First-principles data

Hf2SrBaO6 (space group Imm2, No. 44) by r2SCAN meta-GGA => computed bandgap 4.40 eV
MoWGeSi$_{3}$ (space group Amm2, orthorhombic), uniaxial strain ε = -0.75% along [010] by DFT-LDA => computed bandgap 0.00 eV
CdZnS2 (space group P3m1) by mBJ => computed bandgap 2.62 eV
indium telluride InTe (space group P-6m2, hexagonal) by PBEsol+D3(BJ) => computed bandgap 0.26 eV [expt.: InTe (I4/mcm): band gap 0.22 eV (polycrystal, optical absorption)]
GeSiO4 (space group I-4), +1% uniaxial strain along [001] by DFT (PBEsol) => computed bandgap 4.74 eV
gallium aluminum oxide Ga$_{3}$AlO$_{6}$ (space group Cm, monoclinic), uniaxial strain ε = +1.2% along [100] by HSE06@PBE => computed bandgap 4.45 eV [expt.: Al0.5Ga1.5O3 (alloy, monoclinic beta, C2/m): band gap 5.15 eV (film, XPS energy loss onset)]
lead titanium oxide PbTiO$_{3}$ (space group P4mm, tetragonal), (001)-plane biaxial strain: +3.6% by DFT-LDA => computed bandgap 1.46 eV
Ru-Al compound RuAl (space group P-6m2, hexagonal) by DFT-LDA => computed bandgap 0.00 eV [expt.: RuAl (Pm-3m): band gap 0 eV (metallic, no gap)]